N12 predicts that trigonal In4Al2NAs5 [P3m1] (-1% biaxial strain in the (0001) plane) has a calculated band gap of 0.0 eV.

MACE-MPA-0 (machine-learned potential) predicts that monoclinic Ba2Lu2O5 [C2/m] has a formation energy per atom of -3.2 eV atom⁻¹.

r²SCAN gives monoclinic V2W2C3 [C2/m] (on the lattice of V2Cr2C3) a N(E) within ~0.2 eV of EF of 0.488 states/eV per atom.

rigid-ion Morse (force field) gives rhombohedral Zn2GeO4 [R-3] a volume of 13 Å^3/atom. Experiment gives it a volume of 13.41 Å³/atom (diffraction).